Computed values

DFT-r2SCAN run on Cd2Zn3S2Te3 (space group R3m), +0.8% biaxial strain in the (0001) plane (remark: without LO-TO splitting) finished: highest phonon wavenumber at q = 0 (without LO–TO splitting) = 311 cm⁻¹
DFT-PBEsol run on Cd2Zn2STe3 (space group P3m1, #156) (remark: without LO-TO splitting) finished: highest phonon wavenumber at q = 0 (without LO–TO splitting) = 277 cm⁻¹
DFT-r2SCAN run on PbO2 (lead(IV) oxide) (space group C2/m, #12) (remark: without LO-TO splitting) finished: highest phonon wavenumber at q = 0 (without LO–TO splitting) = 636 cm⁻¹; vs experimental value: PbO2 (P42/mnm): highest zone-centre phonon = 653 cm⁻¹ (Raman)
r2SCAN+rVV10 run on WMoSe4 (space group R3m), on the lattice of WMoS4 (remark: without LO-TO splitting) finished: highest phonon wavenumber at q = 0 (without LO–TO splitting) = 372 cm⁻¹
DFT-r2SCAN run on D019 Fe3Sn (space group P63/mmc, #194), -2.4% biaxial strain in the (0001) plane (remark: without LO-TO splitting) finished: highest phonon wavenumber at q = 0 (without LO–TO splitting) = 282 cm⁻¹
DFT-PBEsol run on B2PSb (space group R3m, #160), -1% uniaxial strain along [11-20] (remark: doubtful: differences from other cells or methods may come from unequal k-meshes, smearings or other settings; without LO-TO splitting) finished: highest phonon wavenumber at q = 0 (without LO–TO splitting) = 778 cm⁻¹
DFT-PBEsol run on CrTiCN (space group R3m), at 7.5 GPa (remark: without LO-TO splitting) finished: highest phonon wavenumber at q = 0 (without LO–TO splitting) = 728 cm⁻¹
optPBE-vdW run on Y2Au2Ga (space group Cmmm, #65) (remark: without LO-TO splitting) finished: highest phonon wavenumber at q = 0 (without LO–TO splitting) = 164 cm⁻¹
SevenNet-0 (machine-learned potential) run on LaYIr4 (space group F-43m, #216) (remark: without LO-TO splitting) finished: highest phonon wavenumber at q = 0 (without LO–TO splitting) = 155 cm⁻¹
HSE12 run on ZrNbSn2Sb2 (space group P4mm, #99) (remark: without LO-TO splitting) finished: highest phonon wavenumber at q = 0 (without LO–TO splitting) = 232 cm⁻¹
DFT-HSE06 run on SrMgAu2Si2 (space group P-3m1, #164) (remark: without LO-TO splitting) finished: highest phonon wavenumber at q = 0 (without LO–TO splitting) = 280 cm⁻¹
GFN1-xTB (tight binding) run on Ti6SeO5 (space group P-62m), +2% biaxial strain in the (10-10) plane, other dimensions held (remark: without LO-TO splitting) finished: highest phonon wavenumber at q = 0 (without LO–TO splitting) = 344 cm⁻¹
DFT-PBEsol run on V2GaC (space group P63/mmc), +1.5% biaxial strain in the (0001) plane (remark: without LO-TO splitting) finished: highest phonon wavenumber at q = 0 (without LO–TO splitting) = 709 cm⁻¹
DFT (LDA) run on ZnTe (zinc telluride) (space group P6422, #181) (remark: without LO-TO splitting) finished: highest phonon wavenumber at q = 0 (without LO–TO splitting) = 207 cm⁻¹; vs experimental value: ZnTe (zinc blende, F-43m): highest zone-centre phonon = 177 cm⁻¹ (single crystal, 300 K, off-resonance Raman)
DFT-PBEsol run on Co2IrSi3 (space group P4/mmm), on the lattice of Ru2IrSi3 (remark: without LO-TO splitting) finished: highest phonon wavenumber at q = 0 (without LO–TO splitting) = 350 cm⁻¹
DFT-r2SCAN run on Al5C3N (space group P63mc, #186), +1% uniaxial strain along [11-20], other dimensions held (remark: without LO-TO splitting) finished: highest phonon wavenumber at q = 0 (without LO–TO splitting) = 890 cm⁻¹; vs experimental value: unstrained Al5C3N (P63mc): highest zone-centre phonon = 855 cm⁻¹ (powder, Raman backscattering)